Simulation summary

1. AlAuPBr in R3m, #160: PBE+D3(BJ) density of states within about 0.2 eV of the Fermi energy 0.271 states/eV per atom, avg. Fermi velocity vF 4.368 10⁵ m/s
2. L12 Rh3Ta: MACE-MPA-0 (machine-learned potential) mean atomic volume 15 Å^3/atom; vs measured: volume 14.38 Å³/atom (diffraction)
3. Si2As3PO14 in P1, #1: PBEsol a-axis length 4.494 angstrom, lattice parameter b 6.492 angstrom, unit-cell parameter c 7.387 angstrom, ρ 4.269 g cm⁻³, average nearest-neighbor distance 1.659 angstrom
4. ordered Si0.5Ge0.5 in P3m1, #156, (10-10)-plane biaxial strain: +1%: GW (G0W0@LDA) calculated Eg^dir 1.154 eV